Computed values

Compound; Symmetry; Case; Functional; Remark; Result; lab value
Nb2In7C; R-3m; -; r2SCAN; -; "flat-surface absorptance averaged over the solar spectrum 20 %; −ε1/ε2 at 633 nm 1.08; 633 nm reflectivity 81 %; light transmittance τv of a layer of thickness 10 nm under daylight illumination 12 %; reflectance difference between polarizations at 633 nm 12 points; imaginary part of the interband dielectric function averaged over 800–2500 nm 93.8"; -
stannite-type CuMn2InSe4; I-42m; -; r2SCAN; -; atomic volume 25 Å³/atom; -
NO3Cl; P21; -; vdW-DF3-opt2; -; calculated direct gap Eg^dir 3.05 eV; -
BaIrSb; P213; -; r2SCAN; -; "mass per unit volume 8.52 g/cc; signed distance to the hull of all other phases (positive above) 55 meV per atom; cohesive energy per atom 4.68 eV per atom; DOS(EF) 0.23 per eV per atom"; -
ZrOs; Pm-3m; -; r2SCAN; -; ρ(300 K) 4 μΩ·cm; -
NaLaO(OH)2; Fmmm; -; HSE06; without LO-TO splitting; highest phonon wavenumber at q = 0 (without LO–TO splitting) 3909 cm-1; -
Ti2B2O; P-6m2; compare: mixture; PBE against the same mixture; -; energy above the competing phase assemblage with the Perdew-Burke-Ernzerhof functional 61 meV per atom; -
LiSb3O8; P21/c; -; r2SCAN; -; atomic volume 11 Å³/atom; volume = 11.20 Å³/atom (diffraction)
ThV2O6(SeO3); Pbcm; -; r2SCAN; -; atomic volume 14 Å³/atom; volume = 13.62 Å³/atom (100 K, diffraction)
PtCu; P63/mmc; -; PBEsol; -; ρ(300 K) 4 μΩ·cm; -
TeSe; P1; -; r2SCAN+rVV10; -; atomic volume 30 Å³/atom; -
ThNiSi; I41md; -; r2SCAN+rVV10, from the optical spectrum; -; plasma frequency ωp of the free electrons 2.99 eV; -
CaFeN; P42/mmc; -; r2SCAN; -; net magnetization 0.0 μB/atom; -
CaNi2Si; Pnma; -; r2SCAN; -; formation energy per atom -0.5 eV per atom; -
Ca2Mn4As3P; P-3m1; -; r2SCAN+rVV10; -; net magnetization 0.0 μB/atom; -
TlCrSn2Se6; C2/m; -; r2SCAN+rVV10; -; atomic volume 29 Å³/atom; -
Ir2Pt7B; R3m; -; r2SCANh; -; calculated band-gap energy 0.0 eV; -
KLu2Zn4Ge2; P-3m1; -; r2SCAN; -; "mass per unit volume 6.85 g/cc; cohesive energy per atom 3.00 eV per atom; DOS(EF) 0.398 per eV per atom"; -
TlSnCl3; Cc; -; r2SCAN+rVV10; -; atomic volume 30 Å³/atom; -
LaYOs4; F-43m; -; r2SCAN; -; calculated band-gap energy 0.0 eV; -
Sr2Rh3Ir2B4; Fmmm; -; PBEsol; -; atomic volume 14 Å³/atom; -
SrBe2As2; P-3m1; temperature: 300, grain: 50; Boltzmann equation in PET-MAD, on a structure that the potential relaxed and DFT didn't; -; "relative coherence contribution to the lattice thermal conductivity at 300 K (BTE, machine-learned potential) 1 %; MLIP-BTE ratio of four-phonon to total scattering for heat-conducting modes at T = 300 K 14 %; Λ50 at 300 K (phonon BTE, MLIP) 42.3 nm; direction-averaged κL for 50 nm grains at 300 K from the phonon BTE with an MLIP 9.44 W/(m·K)"; -
orthorhombic GeS; Pnma; -; HSE06; -; atomic volume 22 Å³/atom; volume = 20.48 Å³/atom (diffraction)
Li3MgZn2Sb3; Imm2; -; rev-vdW-DF2; -; formation energy per atom -0.4 eV per atom; -